Calculated properties

formula & symmetry & method & lowest Γ-point optical phonon frequency from a machine-learned potential (negative if imaginary) [1/cm] & highest Γ-point phonon frequency without LO-TO splitting (machine-learning potential) [1/cm] & phonon ω_min over cell-doubling q (ML potential, < 0 if imaginary) [1/cm] & most negative phonon frequency (MLIP, 0 if no imaginary modes) [1/cm] & highest phonon frequency from a machine-learned interatomic potential [1/cm] & mean phonon frequency ⟨ω⟩ (MLIP) [1/cm] & lab value \\
\hline
CaFe₂O₄ & Cmcm & a learned potential, harmonic, on a structure that the potential relaxed and DFT didn't & 91 & 674 & 65 & 0 & 674 & 345 & CaFe2O4 (Pnma): highest zone-centre phonon = 661 cm⁻¹ (single crystal, 20 K, polarized Raman scattering) \\